{"compound": "α′-NaV2O5", "method": "GGA-PBEsol", "electronic contribution to the dielectric constant": 7.97, "observed": "electronic permittivity = 4.9 (single crystal, along a, 300 K, oscillator fit to infrared reflectivity)"}
{"compound": "Y3Ga5O12", "space_group": "Ia-3d", "method": "PBE+D3", "electronic contribution to the dielectric constant": 4.16, "observed": "electronic permittivity = 3.72 (garnet)"}
{"compound": "NdAlO3", "space_group": "R-3c", "system": "on the r2SCAN+D4 structure", "method": "r²SCAN", "electronic contribution to the dielectric constant": 4.24}
{"compound": "SrGeO3", "space_group": "Pm-3m", "method": "PBE0", "electronic contribution to the dielectric constant": 3.96}
{"compound": "double perovskite Ba2ZnWO6", "method": "B3LYP", "electronic contribution to the dielectric constant": 4.28}
{"compound": "zinc-blende ZnSe", "space_group": "F-43m", "method": "B3LYP", "electronic contribution to the dielectric constant": 6.23, "observed": "electronic permittivity = 5.75 (286 K)"}
{"compound": "monoclinic Al2Mo3O12", "method": "PBE+U", "electronic contribution to the dielectric constant": 3.13}
{"compound": "potassium vanadium oxide KVO3", "space_group": "Pbcm", "method": "r²SCAN0", "electronic contribution to the dielectric constant": 2.90}
{"compound": "SmAlO3 perovskite", "method": "PBE0", "electronic contribution to the dielectric constant": 3.91}
{"compound": "c-BAs", "system": "r2SCAN-D4 optimized structure", "method": "r²SCAN", "electronic contribution to the dielectric constant": 9.28}
{"compound": "NH6AsO4", "space_group": "I-42d", "method": "r²SCANh", "electronic contribution to the dielectric constant": 2.40}
{"compound": "CdGeP2 chalcopyrite", "method": "r²SCAN+D3", "electronic contribution to the dielectric constant": 10.7, "observed": "electronic permittivity = 9.85 (chalcopyrite)"}
{"compound": "Bi2Mo2O9", "space_group": "P21/c", "method": "GGA-PBE", "electronic contribution to the dielectric constant": 5.18}
{"compound": "scheelite-type BaMoO4", "space_group": "I41/a", "method": "PBE+U", "electronic contribution to the dielectric constant": 3.50}
{"compound": "rock salt PbTe", "method": "GGA-PBE", "electronic contribution to the dielectric constant": 26.5, "observed": "electronic permittivity = 32 (rock salt, 298 K)"}
{"compound": "layered perovskite Sr2Nb2O7", "space_group": "Cmc2_1", "system": "r2SCAN-D4 optimized structure", "method": "r²SCAN", "electronic contribution to the dielectric constant": 4.37}